[r²SCAN] BeMo2O4 in Fd-3m: volume = 9.5 Å³ per atom
[r²SCAN] NaMn2GaO4 in Pmn2_1: volume = 13.1 Å³ per atom
[r²SCAN+U] RbFe2F7 in I4/mmm: volume = 12.6 Å³ per atom
[r²SCAN] Sr3MoON3F in R3m: volume = 16.1 Å³ per atom
[r²SCAN] YZnAsO in R-3m: volume = 17.4 Å³ per atom
[r²SCAN+U] LiNbO3-type FeGaO3 in R3c: volume = 9.9 Å³ per atom
[r²SCAN] LaMnSiH in P4/nmm: volume = 17.3 Å³ per atom
[r²SCAN] BaSrB2O5 in P4/nbm: volume = 12.7 Å³ per atom
[r²SCAN] Mn7NiSn in P3m1: volume = 14.9 Å³ per atom
[r²SCAN] LaFe2O6 in P-31m: volume = 12.0 Å³ per atom
[r²SCAN] LiF in P6_3/mmc: volume = 9.3 Å³ per atom; vs expt.: LiF (Fm-3m): volume 8.17 Å³/atom (diffraction)
[r²SCAN+U] MnO in Pm-3n: volume = 16.3 Å³ per atom; vs expt.: MnO (Fm-3m): volume 10.96 Å³/atom (diffraction)
[r²SCAN] Y2Mn2GaSi in P4mm: volume = 20.0 Å³ per atom
[r²SCAN] La2CuNiO5 in P4/mmm: volume = 12.5 Å³ per atom
[r²SCAN+U] La2NiO4 in I4/mmm: volume = 13.5 Å³ per atom; vs expt.: volume 13.61 Å³/atom (diffraction)
[r²SCAN] Mn5Ir2PtTe2 in P4/nmm: volume = 19.5 Å³ per atom
[r²SCAN] BaMgSiO4 in I-4: volume = 15.6 Å³ per atom
[r²SCAN] eskolaite (Cr2O3): volume = 9.6 Å³ per atom; vs expt.: volume 9.64 Å³/atom (298 K, diffraction)
[r²SCAN] Ac2Co15Br2 in P-3: volume = 17.3 Å³ per atom
[r²SCAN] CaMgFeAs2 in P3m1: volume = 21.7 Å³ per atom
[r²SCAN+U] FeF3 in R32: volume = 12.4 Å³ per atom; vs expt.: FeF3 (R-3c): volume 12.98 Å³/atom (diffraction)
[GGA-PBE] MnNiZn in P4mm: volume = 12.7 Å³ per atom
[r²SCAN] TiFeCo2 in Fm-3m: volume = 12.3 Å³ per atom
[r²SCAN+rVV10] MnSbO in P4/nmm: volume = 19.4 Å³ per atom
[r²SCAN] BeAl2O4 in Fd-3m: volume = 8.1 Å³ per atom; vs expt.: BeAl2O4 (Pnma): volume 8.14 Å³/atom (diffraction)
[r²SCAN] LaCoFeO6 in P312: volume = 11.9 Å³ per atom
[r²SCAN] AlBO3 in P2_13: volume = 8.2 Å³ per atom; vs expt.: AlBO3 (R-3c): volume 7.91 Å³/atom (diffraction)
[r²SCAN+U] LaCoMnO6 in P312: volume = 12.0 Å³ per atom
[r²SCAN] LaFeCrO6 in P312: volume = 12.1 Å³ per atom
[r²SCAN] Mo2Ni3Si Laves phase: volume = 12.0 Å³ per atom